DFT results

According to PBEsol, EuTiO2S (P4/mmm) has a magnetization M of 1.37 μB/atom.
At the PBEsol level, Cd₂InPO₂ (I4/mmm) shows a volume per atom of 17.2 Å³ per atom.
According to r2SCAN, a two-dimensional structure of GeBi₂Te₄ (under an in-plane biaxial strain of +1.6%) has a calculated lowest direct bandgap of 0.629 eV.
According to LAK, TaNb₂CN₂ (Immm) (+3% (001) biaxial strain) has a calculated bandgap energy of 0.00 eV.
At the PBE level, a two-dimensional structure of NbMoTe₄ (under an in-plane biaxial strain of +1%) (remark: doubtful) shows a mean density of states in a window of roughly ±0.2 eV centred on EF of 0.402 states/eV per atom.
According to PET-OMAD-S (machine-learned potential), NbSiC₂ (R3m) has a volume per atom of 12.2 Å³ per atom.
At the PET-OMat-S (machine-learned potential) level, MnFeGa₄O₈ (F-43m) (remark: not the ground state) shows a volume per atom of 11.2 Å³ per atom.
At the MACE-MPA-0 (machine-learned potential) level, TiCu (Pmma) shows a volume per atom of 14.4 Å³ per atom. Measurements on TiCu (P4/mmm) find a volume of 14.08 Å³/atom (diffraction).
At the PBEsol level, BaNi2GeAs (Cm) shows a calculated bandgap energy of 0.00 eV.
According to PBEsol, Pt3IrSi4 (Pm) has a calculated bandgap energy of 0.00 eV.
According to PET-OMat-S (machine-learned potential), Cd₂Hg₂SSeTe₂ (Pmm2) has a lowest zone-centre optic mode frequency (negative when imaginary) of 20.20 1/cm.
At the r2SCAN level, a two-dimensional structure of GaS (gallium monosulfide) shows an ionization potential of 6.53 eV.